First-principles data

Hf<sub>3</sub>Mo<sub>3</sub>As<sub>2</sub>P (P-62m, #189); r²SCAN; electric field gradient V<sub>zz</sub> at P: -1.07 ×10²¹ V/m²; electric field gradient asymmetry η at the phosphorus nucleus: 0.00
Y<sub>3</sub>Au<sub>2</sub>Sn<sub>4</sub> (C2/m, #12); r²SCAN; N(E<sub>F</sub>) with SOC: 0.40 per eV per atom
ordered BaMg<sub>0.5</sub>Zn<sub>0.5</sub> (P4/mmm, #123); r²SCAN; average QTAIM atomic volume of Ba: 33.8 Å^3; average QTAIM atomic volume of Mg: 44.6 Å^3; average QTAIM atomic volume of Zn: 38.4 Å^3
BaZnP2O7 (P-1); r²SCAN; electric field gradient V<sub>zz</sub> at Ba: -7.16 ×10²¹ V/m²; electric field gradient asymmetry η at the barium nucleus: 0.75; Ba quadrupolar coupling constant C<sub>Q</sub> (absolute value): 40.8 MHz; highest ν<sub>NQR</sub>(Ba): 22.3 MHz; electric field gradient V<sub>zz</sub> at Zn: 5.55 ×10²¹ V/m²; electric field gradient asymmetry η at the zinc nucleus: 0.87
RbKMg2P2 (P4mm); r2SCAN + spin-orbit coupling; valence-band spin splitting: 0.00 meV; SOC-induced conduction-band spin splitting: 0.00 meV
Nb<sub>2</sub>O<sub>5</sub> (P2<sub>1</sub>/m, #11); r2SCAN+rVV10; shear modulus: 44.9 GPa; E-modulus: 107 GPa; ν: 0.19; mass density: 5.11 g cm⁻³; bulk modulus of elasticity: 36.2 GPa; universal anisotropy: 4.1; vs lab value: Nb2O5 (P2/m): shear modulus 58.5 GPa (polycrystal, 295 K, sonic resonance), Poisson's ratio 0.32 (polycrystal, 295 K, sonic resonance); Nb2O5 (phase not stated): Young's modulus 180 GPa (298 K), density 4.47 g/cm³ (given as specific gravity)
Rh<sub>5</sub>Ga<sub>2</sub>Sb (Pbam, #55); r²SCAN; d<sub>NN</sub>(Rh–Ga): 2.47 Å; d<sub>NN</sub>(Rh–Sb): 2.53 Å
SrZnVF6 (P312); r2SCAN+U; d<sub>NN</sub>(Zn–F): 2.03 Å; d<sub>NN</sub>(V–F): 2.08 Å; d<sub>NN</sub>(Sr–F): 2.44 Å